Calculated properties

[the RPA on the volume (on PBEsol's orbitals)] La1 Na1 O6 Zr2 in Imm2: volume by the RPA = 13.50 Å³ per atom
[the RPA on the volume (on PBEsol's orbitals)] At1 Ba2 Bi1 in R-3m: volume by the RPA = 46.76 Å³ per atom
[the RPA on the volume (on PBEsol's orbitals)] Cu2GaBSe4 in I-4: volume by the RPA = 19.26 Å³ per atom
[the RPA on the volume (on PBEsol's orbitals)] Na2LiAlF6 in P21/c: volume by the RPA = 10.47 Å³ per atom [experiment: volume = 10.63 Å³/atom (293 K, diffraction)]
[the RPA on the volume (on PBEsol's orbitals)] LiMoO2 in F-43m: volume by the RPA = 9.11 Å³ per atom
[the RPA on the volume (on PBEsol's orbitals)] Br3 K1 Li2 in P-4m2: volume by the RPA = 26.43 Å³ per atom
[the RPA on the volume (on PBEsol's orbitals)] Li2SO4·H2O in P21: volume by the RPA = 10.25 Å³ per atom [experiment: volume = 10.33 Å³/atom (diffraction)]
[the RPA on the volume (on PBE's orbitals)] B2 CsI: volume by the RPA = 46.54 Å³ per atom [experiment: volume = 47.62 Å³/atom (diffraction)]